DFT results

Cu (space group Im-3m) / r²SCAN / DOS near EF (about ±0.2 eV) 0.279 states/eV per atom / average vF 11.76 10⁵ m/s
W₃SnS₄Te₄ (space group P3m1, no. 156) / DFT-LDA (remark: doubtful) / DOS near EF (about ±0.4 eV) 0.197 states/eV per atom
Tl₅Cl₉ (space group R-3c, no. 167), under an applied pressure of 6 GPa / r²SCAN / me* 0.36 m_0
LiMnO₂ (space group Fddd, no. 70) / PBE+U / largest local magnetic moment (spin contribution) 3.810 Bohr magnetons; vs measured: LiMnO2 (Pmmn): ordered moment = 3.69 μB (for Mn, at 11 K, by neutron diffraction, on a powder)
wolframite-type ScNbO₄ (space group P2/c, no. 13), +2% biaxial strain in (001), no Poisson relaxation / r²SCAN / calculated energy gap 3.9 eV; vs measured: unstrained ScNbO4 (monoclinic wolframite-type, P2/c): band gap = 4.8 eV (powder, UV-vis diffuse reflectance)
ordered Sn₀.₄Si₀.₆ (space group Cm, no. 8), biaxially strained by +2% in the (001) plane / PBE0@PBE (remark: doubtful: the step to a band edge, which was taken from another method's bands, may not hold here) / calculated energy gap 1.2 eV
Mn₂FeCo (space group Pmmm, no. 47), biaxially strained by +1.5% in the (001) plane / DFT-LDA / V/N 11 A^3/atom
rutile GeO2 (space group P42/mnm), +3% shear strain between [110] and [001] / HSEsol / calculated energy gap 3.0 eV; vs measured: unstrained GeO2 (rutile, P42/mnm): band gap = 4.68 eV (10 K, optical absorption)
HfTaTi₂O₈ (space group Cmmm, no. 65) / WC / calculated energy gap 0.0 eV
AuCuSnBi (space group P3m1, no. 156) / PET-OMat-S (machine-learned potential) / ΔHf 0.0 eV per atom
ZnSn2O5 (space group Cmcm) / GGA-PBEsol / cell parameter a 3.952 Å / b-axis lattice constant 10.38 Å / cell length c 10.28 Å / density 6.028 g cm⁻³ / average distance from each atom to its closest neighbor 2.015 Å
SrLaInO₄ (space group I4mm, no. 107) / GGA-PBE / frequency of the lowest Γ-point optical mode (negative values denote imaginary frequencies) -85.73 cm^-1
NbMo₃S₈ (space group Pmm2, no. 25), biaxially strained by -1.2% in the (010) plane / r²SCAN+D3(BJ) / V/N 18 A^3/atom
EuCo6Ga6 (space group P6/mmm) / PBE+U / magnetization M 0.3 μB per atom
Ge₂Bi₂SeSTe₃ (space group Cm, no. 8), under an applied pressure of 4 GPa / GGA-PBE (remark: doubtful: the gap is so narrow that the bands may be crossed or inverted) / calculated energy gap 0.1 eV
Ga₂AlP₃ (space group I-4m2, no. 119), biaxially strained by +0.75% in the (001) plane / MACE-MPA-0 (machine-learned potential) (remark: without LO-TO splitting) / highest phonon wavenumber at q = 0 (without LO–TO splitting) 423 cm^-1